Calculated properties

## In₄NP₂As [P3m1], at the lattice parameters of In₄NP₂Sb
HSE06 hybrid DFT results
remark: without LO-TO splitting
highest phonon wavenumber at q = 0 (without LO–TO splitting): 493 cm^-1

## Rb₂KTlBr₄ [P2/m], at the lattice parameters of Rb₂KTlI₄
HSE06 hybrid DFT results
remark: without LO-TO splitting
highest phonon wavenumber at q = 0 (without LO–TO splitting): 84 cm^-1

## Be4Te3Se [Amm2]
r2SCAN+D3(BJ)-ATM results
remark: without LO-TO splitting
highest phonon wavenumber at q = 0 (without LO–TO splitting): 529 cm^-1

## Se [C2/m]
r2SCAN+D3(BJ) results
remark: without LO-TO splitting
highest phonon wavenumber at q = 0 (without LO–TO splitting): 393 cm^-1
experimental value: Se (trigonal, P3121): highest zone-centre phonon = 233 cm⁻¹ (vibrational spectroscopy)

## CsBrF₆ [R3̄m], biaxial ε∥ = +1.5%, (112̄0) plane
DFT (PBEsol) results
remark: without LO-TO splitting
highest phonon wavenumber at q = 0 (without LO–TO splitting): 553 cm^-1
experimental value: unstrained CsBrF6 (R-3): highest zone-centre phonon = 562 cm⁻¹ (powder, Raman)

## AsFCl₂ [Cm], at p = 6 GPa
r2SCAN+D3(BJ) results
remark: without LO-TO splitting
highest phonon wavenumber at q = 0 (without LO–TO splitting): 537 cm^-1

## ordered GaP₀.₅As₀.₂₅Sb₀.₂₅ [P4̄m2]
DFT (PBEsol) results
remark: without LO-TO splitting
highest phonon wavenumber at q = 0 (without LO–TO splitting): 351 cm^-1

## Co₂Ni₄In₂BC [I4/mmm]
SevenNet-l3i5 (machine-learned potential) results
remark: without LO-TO splitting
highest phonon wavenumber at q = 0 (without LO–TO splitting): 705 cm^-1

## CdGa₂O₄ [P4̄2m], biaxial ε∥ = +2.4%, (001) plane
r2SCAN meta-GGA results
remark: without LO-TO splitting
highest phonon wavenumber at q = 0 (without LO–TO splitting): 675 cm^-1

## CaLa₂Te₃ [P3̄m1], [0001]–[11̄00] shear strain: +3.6%
DFT (PBEsol) results
remark: without LO-TO splitting
highest phonon wavenumber at q = 0 (without LO–TO splitting): 194 cm^-1

## MgLaAgP2 [P3m1]
r2SCAN meta-GGA results
remark: without LO-TO splitting
highest phonon wavenumber at q = 0 (without LO–TO splitting): 310 cm^-1

## KNa₂ZnH₅ [Immm]
r2SCAN meta-GGA results
remark: without LO-TO splitting
highest phonon wavenumber at q = 0 (without LO–TO splitting): 1263 cm^-1